Calculated properties

With DFT (LDA), we obtain for IrPtAg2Al4 (P4mm) a DOS within ~0.2 eV of E_F of 0.317 states/eV per atom.
With PET-OMAD-S (machine-learned potential), we obtain for Na2HCl (P4/mmm) a heat of formation of -1.0 eV per atom.
With hybrid DFT (HSE06), we obtain for Hf4NiGa (P4/mcc) a calculated bandgap energy of 0.0 eV.
With DFT (r2SCAN), we obtain for In2Ga4PSb5 (Cm) a ⟨d⟩ from the Ga site to its 4 NNs of 2.646 Å.
Calculations on Ag2Al2STe3 (P1) (P1 atomic arrangement with 50% mixed pairs) with DFT (r2SCAN) yield a calculated bandgap energy of 1.7 eV.
With DFT (LDA), we obtain for ZrIrCo4 (F-43m) (ε_[001] = +1.5%, uniaxial) a total energy per atom referenced to zero strain of 1.710 meV/atom and a σ_uniaxial (tensile > 0) of 3.507 GPa.
Calculations on NbZrAl4 (F-43m) with DFT (r2SCAN) yield a R(589 nm) of 52.28 %, a 589 nm refractive index of 3.708, an extinction coefficient κ (λ = 589 nm) of 2.986, a 193 nm refractive index of 1.292 and an extinction coefficient κ (λ = 193 nm) of 2.720.
Calculations on PbH4 (C2/c) (external pressure of 2 GPa) with HSE06+D3 yield a calculated bandgap energy of 4.7 eV.
Calculations on BaCu2Bi4 (Cmmm) ((010) biaxial strain, ε = +0.8%) with r²SCAN+D3(BJ) yield a maximum first-shell bond length around copper of 2.548 Å and a lattice strain perpendicular to the (010) planes of -0.749 %.
With DFT-PBEsol, we obtain for Pd3Cu7 (C2/m) (ε_[001] = +1.2%, uniaxial) a DOS within ~0.2 eV of E_F of 0.341 states/eV per atom, a total energy per atom referenced to zero strain of 1.030 meV/atom and a σ_uniaxial (tensile > 0) of 2.042 GPa.
With SevenNet-0 (machine-learned potential), we obtain for BaMgAg2Nb2O8 (P-3) a bulk modulus K of 72 GPa.
With hybrid DFT (HSE06), we obtain for Ga2In2Te5Se (P1) a calculated minimum direct band gap of 1.366 eV and a harmonic average of the effective mass of holes over crystal directions of 0.282 m_e.
With vdW-DF2, we obtain for TiTa4Mo (F-43m) a Poisson's ratio (Voigt–Reuss–Hill average) of 0.377, an aggregate compressional wave velocity V_P of 4.169 km/s, a polycrystalline transverse sound velocity of 1.851 km/s and a Debye temperature from elastic constants of 230.2 K.
Calculations on Mo5SSe4Te5 (P3m1) with r²SCAN+rVV10 yield an atomic volume of 23 A^3/atom.
With DFT (r2SCAN), we obtain for Rb3KCa2Pb2 (Pm) ((100) biaxial strain, ε = +0.5%) a total energy per atom referenced to zero strain of 0.086 meV/atom and a ⟨σ_∥⟩ (tension positive) of 0.072 GPa.
With DFT-PBEsol, we obtain for SnCu2SbBi2 (Cm) a mean first-shell distance ⟨R⟩ for the Cu site of 2.831 Å.
With MACE-MPA-0 (machine-learned potential), we obtain for Ba2GdSbO6 (Fm-3m) an atomic volume of 16 A^3/atom.
Calculations on SrScNi2Ga2 (P-3m1) (in the SrScPt2Ga2 lattice) with DFT (r2SCAN) (remark: doubtful: a control may not isolate what it is meant to, or may not be quite as described) yield an elastic stiffness coefficient c33 of 83.71 GPa and an elastic stiffness coefficient c44 of 21.82 GPa.
Calculations on LaPd3Ni2 (P6/mmm) with N12-SX yield a calculated bandgap energy of 0.0 eV.
Calculations on CdScPdNi (F-43m) with r²SCAN-L yield a calculated bandgap energy of 0.0 eV.
Calculations on 15R-zinc monosulfide with DFT (r2SCAN) yield a relative energy E_rel (reference: P3m1 structure) of 0.61 meV/atom.
Calculations on AsCl5 (C2/m) with r²SCAN+D3(BJ) yield an electron effective mass of 0.52 m_e.
With r²SCAN+rVV10, we obtain for Sc2Rh4ZnAl (R-3m) a calculated bandgap energy of 0.0 eV.
With hybrid DFT (HSE06), we obtain for chalcopyrite magnesium silicon arsenide a calculated bandgap energy of 1.8 eV. As measured, it has a band gap of 1.83 eV.